cristobalite SiO2 [#92] was studied in MS2 (remark: doubtful: it includes the strain energy of another functional's geometry), where its formation energy equals -2.9 eV/atom. Measurements on it find a formation enthalpy of -908.3 kJ/mol (298 K).

GeSi2N4 [#122] was studied in PBE (remark: doubtful: it includes the strain energy of another functional's geometry), where its formation energy equals -0.6 eV/atom.

ordered WGe0.5Si1.5 [#38] was studied in SevenNet-l3i5 (machine-learned potential), where its formation energy equals -0.2 eV/atom.

TiSiN2O [#8] was studied in SevenNet-0+D3(BJ) (machine-learned potential), where its formation energy equals -1.8 eV/atom.

4H-SiC was studied in r2SCAN, where its formation energy equals -0.4 eV/atom. In the lab, it shows a formation enthalpy of -66.6 kJ/mol, or -0.345 eV/atom (4H).

Within PBE+rVV10L, Sr3Cd2InAl6Sb3 [P31m] (remark: doubtful: it includes the strain energy of another functional's geometry) is found to have a formation energy of -0.1 eV/atom.

LiH2N [#70] was studied in PBE+D3(BJ) (remark: doubtful: it includes the strain energy of another functional's geometry), where its formation energy equals -0.6 eV/atom. In the lab, LiH2N (I-4) shows a formation enthalpy of -43.5 kcal/mol (298 K).

Sn3SSe2 [#164] was studied in MACE-MPA-0 (machine-learned potential), where its formation energy equals -0.4 eV/atom.

Within PBEsol, Cs4SnTe3S [#160] is found to have a formation energy of -0.9 eV/atom.

An isolated sheet of CdI2-type MgCl2 (1L) was studied in PBE+D3, where its formation energy equals -2.0 eV/atom.

B3N2P [P3m1] was studied in MACE-MPA-0 (machine-learned potential), where its formation energy equals -0.5 eV/atom.

Ta3W2Cr3N4 [#99] was studied in revPBE (remark: doubtful: it includes the strain energy of another functional's geometry), where its formation energy equals -0.5 eV/atom.

ordered SbSn0.25Ge1.75 [#3] was studied in PET-OMAD-S (machine-learned potential), where its formation energy equals 0.2 eV/atom.

ZrOs2 [P63/mmc] was studied in r2SCAN, where its formation energy equals -0.5 eV/atom.

HfNbS4 [#10] was studied in PET-OMAD-S (machine-learned potential) (remark: doubtful: it includes the strain energy of another functional's geometry), where its formation energy equals -1.3 eV/atom.

WHfS2Se2 [#6] was studied in r2SCAN+D3(BJ), where its formation energy equals -1.0 eV/atom.